Computed values

DFT-r2SCAN gives Sn$_{4}$Hg$_{2}$S$_{3}$Te$_{3}$ in Pm, No. 6 (4 GPa) a cell volume per atom of 27.5 Å³ per atom.
B3LYP gives 3R-AgScO$_{2}$ a theoretical minimum direct band gap of 4.572 eV, a modulus of rigidity (Hill average) of 43.98 GPa, a Young's modulus E in the Hill approximation of 118.2 GPa, an elastic stiffness constant C$_{11}$ of 207.7 GPa, an elastic stiffness constant C$_{12}$ of 63.77 GPa and an elastic stiffness constant C$_{13}$ of 71.84 GPa.
DFT-PBEsol gives Mn$_{2}$CoAl$_{3}$ in P4/mmm, No. 123 a mean density of states in a window of roughly ±0.2 eV centred on E$_{F}$ of 0.470 states/eV per atom, a spin polarization near the Fermi level of -28.45 %, a modulus of rigidity (Hill average) of 96.14 GPa, a Young's modulus E in the Hill approximation of 237.9 GPa, an elastic stiffness constant C$_{11}$ of 311.4 GPa and an elastic stiffness constant C$_{12}$ of 71.35 GPa.
DFT-PBEsol predicts that HfMnRhNi in F$\bar{4}$3m, No. 216 has an E$_{f}$ of -0.37 eV/atom.
vdW-DF-cx gives Cl (elemental chlorine) in Cmce, No. 64 (3 GPa) (remark: doubtful) a harmonic average of the effective mass of holes over crystal directions of 2.732 mₑ.
Experiment gives BaCoO2 (P3121) a volume of 16.62 Å³/atom (diffraction). DFT-PBEsol predicts that BaCoO$_{2}$ in P4/nmm, No. 129 (remark: not the ground state) has a cell volume per atom of 14.3 Å³ per atom.
DFT-r2SCAN gives MgTa$_{2}$O$_{6}$ (magnesium ditantalate) in P4$_{2}$/mnm, No. 136 (-1.5% [110] uniaxial strain) a harmonic average of the effective mass of holes over crystal directions of 1.887 mₑ, a strain energy of 3.088 meV atom⁻¹ and a σ (uniaxial, tension positive) of -5.845 GPa.
DFT (LDA) gives GaSeS in P-1 a theoretical minimum direct band gap of 0.730 eV.
DFT (LDA) gives C$_{10}$H$_{9}$BrClNO$_{2}$ in P2$_{1}$, No. 4 (2 GPa) a theoretical bandgap energy of 3.67 eV.
MACE-MPA-0 (machine-learned potential) predicts that Zr$_{3}$Ti$_{3}$Ga$_{2}$ in P$\bar{6}$m2, No. 187 (remark: without LO-TO splitting) has a highest Γ-point phonon frequency of 192 cm-1.
sX-LDA predicts that Ba$_{3}$FeSn$_{2}$O$_{9}$ in P$\bar{3}$m1, No. 164 (5 GPa) has a largest local spin magnetic moment μ$_{spin}$ of 4.436 μ_B.
SevenNet-0 (machine-learned potential) predicts that Fe$_{7}$Pt in P4/mmm, No. 123 has a cell volume per atom of 12.4 Å³ per atom.
PET-OMat-S (machine-learned potential) predicts that K$_{2}$BaPb$_{2}$Te$_{4}$ in C2/m, No. 12 has a cell volume per atom of 41.6 Å³ per atom.
DFT-PBEsol gives BaCaMn$_{4}$P$_{4}$ in Pm, No. 6 (remark: doubtful) an average P-site bond length (first coordination sphere) of 2.348 Å.
DFT-r2SCAN gives Pd$_{7}$PbP$_{2}$ in I4/mmm, No. 139 (+2.4% biaxial strain parallel to (001), zero out-of-plane strain) a theoretical bandgap energy of 0.00 eV.
DFT-r2SCAN gives In$_{5}$GaAlSb$_{7}$ in R3m, No. 160 a cell volume per atom of 26.9 Å³ per atom.